## Al2Ir2FeMnNb2 (space group P-4m2, No. 115), +0.75% biaxial strain in the (001) plane
r2SCAN results
cell volume per atom: 14.8 Å³/atom

## InLaS2 (space group R-3m, No. 166), -3% biaxial strain in the (0001) plane
HSE06 results
calculated lowest direct band-gap energy E_dir: 2.510 eV
reciprocal of the direction-averaged inverse hole effective mass: 0.343 mₑ
strain-induced change in total energy: 13.48 meV atom⁻¹
average of the two in-plane principal stresses (tension taken as positive): -2.401 GPa

## PdFe (space group Pm-3m, No. 221)
SCAN results
remark: not the ground state
average DOS within approximately ±0.2 eV of the Fermi level: 1.003 states/eV per atom
Fermi velocity averaged over the Fermi surface: 3.693 10⁵ m/s
near-E_F spin polarization: -72.14 %
highest spin moment of any atom: 3.237 Bohr magnetons
experimental value: PdFe (CuAuI type, P4/mmm): ordered moment 2.85 μB (for Fe)

## AuMgCa2N (space group P4/mmm, No. 123)
SevenNet-l3i5 (machine-learned potential) results
Hill-averaged shear modulus G_H: 31.93 GPa
Hill Young's modulus E_H: 81.26 GPa
elastic constant C11: 109.1 GPa
elastic constant C12: 26.22 GPa
elastic constant C13: 34.87 GPa
elastic constant C33: 128.2 GPa

## Sn2CuCo (space group P-3m1, No. 164)
r2SCAN results
average DOS within approximately ±0.2 eV of the Fermi level: 0.587 states/eV per atom
Fermi velocity averaged over the Fermi surface: 6.068 10⁵ m/s

## Ba2SH2 (space group I4/mmm)
HSE06 results
calculated E_gap: 3.33 eV

## PtRu3Nb4Si8 (space group I-42m, No. 121)
N12 results
remark: doubtful: it includes the strain energy of another functional's geometry
formation energy per atom: -0.62 eV/atom

## TaKN2 (space group Fd-3m, No. 227)
r2SCAN0 results
calculated E_gap: 3.30 eV
experimental value: TaKN2 (Pbca): band gap 2.5 eV (powder, diffuse reflectance)

## Ni2PdPt2Fe5 (space group P4/mmm, No. 123), -1.2% biaxial strain in the (100) plane
MACE-MPA-0 (machine-learned potential) results
cell volume per atom: 13.0 Å³/atom

## AlMgY2 (space group P4/mmm, No. 123)
PBEsol results
calculated E_gap: 0.00 eV

## Sn2NaAs2 (space group R-3m, No. 166)
r2SCAN results
formation energy per atom: -0.32 eV/atom

## Y8C2BiPb3 (space group Amm2, No. 38)
r2SCAN+SOC results
average DOS within approximately ±0.4 eV of the Fermi level: 0.451 states/eV per atom

## wurtzite InP (space group P63mc, No. 186), +1.5% shear strain between [0001] and [1-100]
r2SCAN+D3(BJ) results
conduction-band effective mass: 0.08 mₑ
experimental value: InP (P63mc): electron mass 0.078 m_e (nanostructure, along c, magneto-photoluminescence up to 29 T)

## Al4PtCaGe2 (space group R-3m, No. 166)
r2SCAN results
theoretical density: 5.110 g cm⁻³
nearest-neighbor distance averaged over all atoms: 2.612 Å
unit-cell parameter a: 4.145 Å
lattice constant c: 32.00 Å
average Pt-site bond length (8 nearest neighbors): 2.548 Å

## Ni4RuPt3 (space group Pmm2, No. 25)
HSE06 results
average DOS within approximately ±0.2 eV of the Fermi level: 0.452 states/eV per atom
near-E_F spin polarization: -12.52 %
highest spin moment of any atom: 1.235 Bohr magnetons

## ordered InTe0.5S0.5 (space group Ima2, No. 46)
HSE06 results
calculated lowest direct band-gap energy E_dir: 0.372 eV

## Hg2MgSSe2 (space group P3m1, No. 156)
r2SCAN results
average DOS within approximately ±0.2 eV of the Fermi level: 0.338 states/eV per atom

## Sn4Co2Ag (space group R-3m, No. 166)
HSE06 results
remark: doubtful
average DOS within approximately ±0.2 eV of the Fermi level: 0.374 states/eV per atom

## Mo5W4Nb (space group P4/mmm, No. 123), +1% uniaxial strain along [001]
PBEsol results
cell volume per atom: 15.7 Å³/atom

## ReTaTe4 (space group Amm2, No. 38)
rev-vdW-DF2 results
cell volume per atom: 26.1 Å³/atom

## NiPt3Fe4 (space group C2/m, No. 12)
HSE06 results
magnetization M: 1.83 μ_B/atom

## AlCoSi (space group Pnma, No. 62)
PET-OMat-S (machine-learned potential) results
remark: without LO-TO splitting
highest-frequency Γ mode without LO–TO splitting: 430 cm^-1

## urea (CH4N2O) (space group P-421m, No. 113)
r2SCAN+D3(BJ) results
lowest zone-center optical phonon frequency (negative if imaginary): 48.29 cm^-1

## SnTe2 (space group Fd-3m, No. 227)
rSCAN results
formation energy per atom: -0.12 eV/atom